Formula  Symmetry  Case  Theory  Result  expt.
Co3RhFe4  P4/mmm, No. 123  at p = 9 GPa  DFT-PBEsol  a-axis lattice constant 3.963 Å; cell length c 5.660 Å; density 9.398 g/cm³; average nearest-neighbor distance ⟨d_NN⟩ 2.418 Å; minimum first-shell coordination distance d_min of Fe 2.400 Å; largest Fe–ligand distance in the first coordination shell 2.952 Å  -
ordered GeS0.5Se0.5  Pmm2, No. 25  -  WC  theoretical energy band gap 0.0 eV  GeS0.5Se0.5 (alloy, Pnma): band gap = 1.38 eV (polarised absorption and photoreflectance)